| Compound | Space group | System | experiment | Functional | Remark | Result |
|---|---|---|---|---|---|---|
| barium disulfide | #15 | - | - | DFT-PBE | - | formation energy -1.46 eV per atom |
| dicobalt trioxide | #167 | - | - | r2SCAN+U | - | shear modulus 172.3 GPa; Young's modulus 428 GPa |
| SrCo<sub>2</sub>BeSi | #129 | - | - | DFT-r2SCAN | - | largest atomic moment 1.31 μB; magnetisation 0.00 T; size of the spin polarisation at Fermi level 0.0 %; lead of parallel spins over the best other order -29.4 meV per magnetic atom |
| Li<sub>2</sub>MgS<sub>2</sub> | #156 | - | - | DFT-r2SCAN | - | density 1.92 g/cm³; energy above competing phases 59 meV/atom; cohesive energy 3.67 eV/atom |
| defect pyrochlore CsTaTeO<sub>6</sub> | #74 | - | - | DFT-r2SCAN | - | volume 15.3 Å³ per atom |
| Au<sub>3</sub>TaS<sub>4</sub> | #146 | - | - | r2SCAN+rVV10 | - | calculated band gap 0.63 eV |
| cubic perovskite caesium calcium fluoride | #221 | - | - | G0W0 with the Bethe-Salpeter equation (from r2SCAN) | - | calculated optical gap by G0W0 and the Bethe-Salpeter equation 10.18 eV; energy of the lowest direct exciton by G0W0 and the Bethe-Salpeter equation 10.18 eV; calculated binding energy of the exciton that the optical gap counts 1.22 eV |
| ThOsBr | #194 | - | - | r2SCAN+rVV10 | - | density 9.79 g/cm³; energy above competing phases 87 meV/atom; cohesive energy 6.43 eV/atom; states at Fermi level 0.61 per eV per atom |
| CrO(AsO<sub>4</sub>) | #9 | - | - | r2SCAN+U | - | largest atomic moment 0.82 μB; magnetisation 0.00 T; lead of parallel spins over the best other order -1 meV per magnetic atom |
| KAuTe | #187 | - | - | DFT-r2SCAN | - | density 6.36 g/cm³; energy above competing phases 8 meV/atom; states at Fermi level 0.03 per eV per atom |
| Cs<sub>2</sub>AgCeBr<sub>6</sub> | #225 | - | - | DFT-r2SCAN | - | largest atomic moment 1.01 μB; magnetisation 0.03 T; lead of parallel spins over the best other order 0.0 meV per magnetic atom |
| Ba<sub>4</sub>BiBr<sub>5</sub> | #10 | - | - | DFT-HSE06 | - | calculated least direct gap 2.05 eV |
| MnRuO<sub>3</sub> | #148 | - | - | r2SCAN+U | - | density 6.23 g/cm³; energy above competing phases 55 meV/atom; states at Fermi level 0.44 per eV per atom |
| GaAsO<sub>3</sub> | #4 | - | - | DFT-r2SCAN | - | electronic permittivity by r2SCAN 3.67 |
| ZnSiSb2 | I-42d | - | - | DFT-HSE06 | - | magnetic moment 0.00 μB per atom |
| VS<sub>2</sub>Br<sub>2</sub> | #2 | - | - | r2SCAN+rVV10 | - | density 3.92 g/cm³; energy above competing phases 21 meV/atom; cohesive energy 3.63 eV/atom |
| calcium manganese oxide | #167 | - | CaMnO3 (Pnma): band gap 1.55 eV (onset of optical conductivity) | DFT-HSE06 | - | calculated band gap 2.53 eV |
| KHgVO<sub>4</sub> | #63 | - | - | DFT-r2SCAN | - | density 5.06 g/cm³; energy above competing phases 30 meV/atom; cohesive energy 4.38 eV/atom |
| TcMnB | #180 | - | - | DFT-r2SCAN | - | magnetic moment 0.00 μB per atom |
| rubidium hexafluorobismuthate | #148 | - | - | DD-r2SCANH with spin-orbit coupling | - | excess of the least direct gap over the band gap by DD-r2SCANH 0.22 eV |
| Rb<sub>2</sub>CoO<sub>3</sub> | #12 | - | - | r2SCAN+rVV10 | - | lead of parallel spins over the best other order -383 meV per magnetic atom |
| europium(III) oxyiodide | #129 | - | - | r2SCAN+rVV10 | the magnetic order is undecided | largest atomic moment 6.04 μB; magnetisation 0.95 T; size of the spin polarisation at Fermi level 97 %; lead of parallel spins over the best other order 1 meV per magnetic atom |
| LiGaH4 | I41/a | - | - | DFT-r2SCAN | - | volume 9.8 Å³ per atom |
| lanthanum platinum bismuthide | #189 | spin polarisation off | - | DFT-PBE | - | density 11.43 g/cm³; cohesive energy 5.01 eV/atom; states at Fermi level 0.57 per eV per atom |
| FeIn<sub>2</sub>O<sub>4</sub> | #141 | - | - | r2SCAN+U | - | formation energy -1.76 eV per atom |
| KVBr<sub>3</sub> | #74 | - | - | r2SCAN+U+rVV10 | - | formation energy -1.47 eV per atom |
| Sr<sub>2</sub>CoFeO<sub>6</sub> | #166 | - | - | DFT-r2SCAN | - | formation energy -2.16 eV per atom |
| ScRh<sub>2</sub>Sn | #225 | - | - | DFT-r2SCAN | - | magnetic moment 0.18 μB per atom |
| CsRbO | #62 | - | - | r2SCAN+rVV10 | - | volume 30.2 Å³ per atom |
| LiTaWO<sub>6</sub> | #113 | - | - | DFT-HSE06 | - | volume 11.3 Å³ per atom |
| Ti<sub>4</sub>CdZn | #123 | - | - | DFT-PBE | - | formation energy -0.12 eV per atom |
| Bi2ThSe5 | P-3m1 | - | - | r2SCAN with spin-orbit coupling | - | band gap with spin-orbit coupling in r2SCAN 0.44 eV |